Simulation summary

compound & symmetry & functional & remark & highest phonon wavenumber at q = 0 (without LO–TO splitting) [cm^-1] & experiment \\
\hline
TaWAl10 & P312 & SevenNet-l3i5 (machine-learned potential) & without LO-TO splitting & 325 & - \\
PbAg2O2 & I4_1/amd & MACE-MPA-0 (machine-learned potential) & without LO-TO splitting & 523 & - \\
TaZrN2 & P-6m2 & PET-MAD-S 1.6 (machine-learned potential) & without LO-TO splitting & 695 & - \\
3R-CuAlO2 & - & LDA & without LO-TO splitting & 779 & highest zone-centre phonon = 767 cm⁻¹ (delafossite, powder, Raman spectroscopy) \\